First-principles data

We ran DFT-PBEsol on hexagonal NiPd [#187] and found that its a-axis length is 2.657 Å, its unit cell dimension c is 4.173 Å, its crystallographic density Dx is 10.75 g/cm3 and its average nearest-neighbor distance ⟨dNN⟩ is 2.590 Å.

We ran PET-OMat-S (machine-learned potential) on trigonal Pt2CoFe3 [#156] and found that its V/N is 13.2 Å^3/atom.

We ran PBE+D3 on monoclinic AlGaIn2Sb4 [#6] (remark: doubtful: it includes the strain energy of another functional's geometry) and found that its enthalpy of formation is -0.29 eV per atom.

When MoReS2Se2 [P-6m2] (at 6 GPa) is calculated with DFT (LDA) (remark: doubtful: the cells may be in different spin or electronic states, so their differences needn't come from the stated change), the Fermi-level density of states is 0.719 states/eV per atom.

We ran DFT-r2SCAN on tetragonal SnGeSi14 [#111] and found that its V/N is 21.0 Å^3/atom.

We ran HSE03 on NiSb2O6 [P-31m] (on the lattice of NiAs2O6) and found that its highest spin magnetic moment among all atomic sites is 1.710 Bohr magnetons. Experimentally, unstrained NiSb2O6 (P42/mnm) has an ordered moment of 1.6 μB (for Ni, 1.5 K, neutron powder diffraction).

We ran MACE-MPA-0 (machine-learned potential) on TaWCN [Pmm2] and found that its K0 is 301 GPa.

We ran r2SCAN+rVV10 on orthorhombic VTi3Si4 [#47] and found that its electronic DOS in a window of about ±0.2 eV centered on the Fermi energy is 0.580 states/eV per atom.

When monoclinic PdCoGeSi [#6] is calculated with rev-vdW-DF2, the electronic DOS in a window of about ±0.2 eV centered on the Fermi energy is 0.292 states/eV per atom.

When cubic WN2 [#227] is calculated with HSE06@PBE, the calculated Eg is 1.56 eV.

We ran MACE-MPA-0 (machine-learned potential) on monoclinic Ti3WO8 [#8] (biaxial ε∥ = -1.6%, (001) plane) and found that its energy difference ΔE with respect to the unstrained lattice is 3.856 meV per atom and its mean biaxial stress (tension positive) is -3.138 GPa.

When rhombohedral NbTaLi2S6 [#148] is calculated with DFT-PBEsol, the V/N is 18.4 Å^3/atom.

We ran HSE03 on a sheet of GaS and found that its CBM depth below vacuum is 3.58 eV.

When monoclinic V2NbTaO10 [#6] is calculated with DFT-PBEsol, the min. optical phonon freq. at Γ (imag. as negative) is 34.31 1/cm, the average electronic part of the relative permittivity is 5.654 and the long-wavelength refractive index n∞ averaged over polarisation directions is 2.378.

We ran DFT-HSE06 on alpha-VAg3O4 and found that its calculated minimum direct energy gap is 2.462 eV.

We ran PBE+D3(BJ) on a sheet of CdBr2 and found that its CBM depth below vacuum is 3.80 eV.